Calculated properties

With DFT-r2SCAN, we obtain for monoclinic ZrHfCa3O7 (No. 4) an electronic permittivity of 3.93, a lowest optical vibration at Γ of 85 cm⁻¹ and a highest vibration at Γ, with the longitudinal shift of 763 cm⁻¹.
Calculations on tetragonal strontium peroxide (No. 139) with DFT-r2SCAN yield an electronic permittivity of 3.10, a lowest optical vibration at Γ of 114 cm⁻¹ and a highest vibration at Γ, with the longitudinal shift of 928 cm⁻¹.
Calculations on monoclinic TaLuCa2O6 (No. 7) with DFT-r2SCAN yield an electronic permittivity of 3.97, a lowest optical vibration at Γ of 67 cm⁻¹ and a highest vibration at Γ, with the longitudinal shift of 754 cm⁻¹.
With HSE06, on the structure from r²SCAN+U, we obtain for Mn2Sc3AlO8 (P4332) an electronic permittivity of 3.72.
With DFT-HSE06, we obtain for Gd2MgZrO6 (Ibca) an electronic permittivity of 3.73, a lowest optical vibration at Γ of 79 cm⁻¹ and a highest vibration at Γ, with the longitudinal shift of 673 cm⁻¹.
With PBE0, we obtain for orthorhombic Zr4HgSr23O32 (No. 38) an electronic permittivity of 3.27, a lowest optical vibration at Γ of 41 cm⁻¹ and a highest vibration at Γ, with the longitudinal shift of 628 cm⁻¹.
Calculations on wolframite-type nickel tungstate with HSE06, on the structure from r²SCAN+U yield an electronic permittivity of 4.94.
With DFT-r2SCAN, we obtain for monoclinic Zr2Sb2O7 (No. 15) an electronic permittivity of 5.18, a lowest optical vibration at Γ of -110 cm⁻¹ and a highest vibration at Γ, with the longitudinal shift of 722 cm⁻¹.
Calculations on orthorhombic barium metatantalate (No. 63) with DFT-r2SCAN yield an electronic permittivity of 4.70, a lowest optical vibration at Γ of -27 cm⁻¹ and a highest vibration at Γ, with the longitudinal shift of 918 cm⁻¹.
Calculations on fergusonite-type neodymium tantalate with DFT-r2SCAN yield an electronic permittivity of 4.29, a lowest optical vibration at Γ of 105 cm⁻¹ and a highest vibration at Γ, with the longitudinal shift of 825 cm⁻¹. When it is measured, the electronic permittivity is 4.57 (M-type fergusonite, I2/a, ceramic, 300 K, infrared reflectivity fit).
With DFT-HSE06, we obtain for orthorhombic TiSm2O5 an electronic permittivity of 3.89, a lowest optical vibration at Γ of 74 cm⁻¹ and a highest vibration at Γ, with the longitudinal shift of 896 cm⁻¹.
Calculations on monoclinic MoGaO3 (No. 15) with HSE06, on the structure from r²SCAN+U yield an electronic permittivity of 4.12.